Computed values

AgScS2 [R3m] by HSE06 => computed Eg (direct) 3.03 eV
rhombohedral Sr2Mg16In [R3m] by r2SCAN => mass per unit volume 2.33 g/cc, formation energy ΔEcp relative to the most competing phases 12 meV per atom, cohesive energy of the solid 1.84 eV/atom, DOS at EF 0.42 per eV per atom
triclinic Fe14O15 [P-1] by r2SCAN+U (remark: without scattering by spins) => a-axis lattice thermal conductivity κ_lat at 300 K (r2SCAN+U, phonon BTE) 5.55 W m-1 K-1, b-axis κL at 300 K from the phonon BTE with r2SCAN+U 5.86 W m-1 K-1, lattice thermal conductivity along the c axis at 300 K (BTE, r2SCAN+U) 5.67 W m-1 K-1, maximum directional κL at 300 K from the r2SCAN+U phonon Boltzmann transport equation 6.06 W m-1 K-1, average lattice thermal conductivity of the isotopically pure crystal at 300 K (BTE, r2SCAN+U) 5.70 W m-1 K-1
triclinic BBr2F [P-1] by r2SCAN => magnetic moment 0.00 μ_B/atom
tetragonal SrNi2V2O8 [I4_1cd] by r2SCAN+U => heat of formation -2.29 eV/atom
rhombohedral LiCuV2O6 [R3] by r2SCAN+U => G-modulus 48 GPa, E-modulus 128 GPa
Sc4TaN5 [P63/mmc] by r2SCAN => heat of formation -2.06 eV/atom
cubic La2Pd6Sb [Fm-3m] by r2SCAN => heat of formation -0.79 eV/atom
(100)-oriented orthorhombic Ag2SiO3 surface [Cmc2_1] by r2SCAN => VBM depth below vacuum 5.93 eV
rhombohedral ordered Mg0.5Cd0.5O [R-3m] by an optimally tuned hybrid (PBE-based, with a spin-orbit correction) => computed Eg,dir − Eg,fund (OT hybrid functional) 0.49 eV
orthorhombic La2CdN [Cmcm] by r2SCAN => mass per unit volume 6.96 g/cc, formation energy ΔEcp relative to the most competing phases 23 meV per atom, cohesive energy of the solid 4.37 eV/atom, DOS at EF 0.53 per eV per atom
monoclinic MgAl2O4 [P2_1/m] by r2SCAN => BTE-calculated LTC along the a axis at 300 K using r2SCAN 11.07 W m-1 K-1, component of the lattice thermal conductivity tensor along b at 300 K (DFT-r2SCAN, BTE) 4.79 W m-1 K-1, lattice thermal conductivity along [001] at 300 K obtained by solving the BTE with r2SCAN force constants 5.60 W m-1 K-1, mean free path above which phonons carry half of the heat at 300 K (Boltzmann transport, r²SCAN) 18.6 nm, average lattice thermal conductivity κL at 300 K without isotope scattering (Boltzmann transport equation, r2SCAN) 7.19 W m-1 K-1, relative weight of four-phonon processes in the scattering of heat-conducting phonons at 300 K (r2SCAN Boltzmann transport) 12.1 %; vs observed: MgAl2O4 (spinel, Fd-3m): thermal conductivity 15 W/(m K) (single crystal, 298 K), thermal conductivity 14.6 W/(m K) (300 K)
monoclinic Sr2TaN3 [C2/c] by r2SCAN => volume 17.8 Å3/atom; vs observed: volume 17.68 Å³/atom (diffraction)
Hf4CdZn [Cmmm], (131) surface by r2SCAN => vacuum work function 4.36 eV
LaHS [P63/mmc] by r2SCAN => magnetic moment 0.00 μ_B/atom
orthorhombic Y4NiGa3 [Pmm2] by r2SCAN => heat of formation -0.62 eV/atom
anti-post-perovskite V3PN by r2SCAN => heat of formation -1.05 eV/atom
monoclinic ordered Mg0.25Zn0.75O [Cm] by Boltzmann equation in the hybrid HSE06 => fractional contribution of the wave-like channel to κph at T = 300 K (BTE, HSE06 force constants) 0.55 %, κ_lat anisotropy (most conductive over least conductive direction) at T = 300 K in HSE06 1.19, κL along the lowest-κL direction (HSE06, 300 K) 30.67 W m-1 K-1, mean fractional phonon linewidth ⟨Γ/ω⟩ at T = 300 K from HSE06 0.9 %, orientationally averaged κph at T = 300 K from the BTE with HSE06 force constants 32.64 W m-1 K-1
cubic Ti3InC4 [Pm-3m] by anisotropic Eliashberg theory in r2SCAN => r2SCAN superconducting critical temperature from the anisotropic Eliashberg equations with any spin–orbit coupling (SOC) correction applied 1.5 K
monoclinic Y2O2(O2) [C2/m] by r2SCAN, from the elastic constants => longitudinal elastic wave velocity of the polycrystalline aggregate 6.41 km s⁻¹, transverse elastic wave velocity vt of the polycrystalline material 3.05 km s⁻¹, Debye temperature θD calculated from elastic constants 433 K
tetragonal ThZr4 [I4/m] by the Boltzmann equation for a metal (on r2SCAN's electron-phonon coupling, with PBEsol's spin-orbit correction) => r2SCAN electron mean free path at 300 K, including any spin-orbit correction 1.6 nm, r2SCAN electron-phonon resistivity at 300 K, SOC-corrected where applicable 87.08 micro-ohm cm, ρ(300 K) for 8 nm × 8 nm wire (r2SCAN, SOC-corrected where applicable) 95.2 micro-ohm cm, τ_Drude(300 K) 4.4 fs, r2SCAN electrical resistivity anisotropy ratio (max/min, including any SOC correction) 1.09, r2SCAN electron-phonon resistivity at 300 K in the lowest-resistivity direction, including any SOC correction 82.43 micro-ohm cm
(001)-oriented tetragonal ordered PdIn0.5Al0.5 surface [P4/mmm] by r2SCAN => vacuum work function 3.81 eV
orthorhombic Ag4Au5Ga2 [Pbam] by r2SCAN => magnetic moment 0.00 μ_B/atom
Gd3CuO6 [P-1], temperature: 300 by Boltzmann equation in r2SCAN+U => mean relative phonon linewidth at 300 K (r2SCAN+U) 2.8 %, proportion of κ_lat due to intermode phonon tunnelling at 300 K (Boltzmann transport, r²SCAN+U) 13.85 %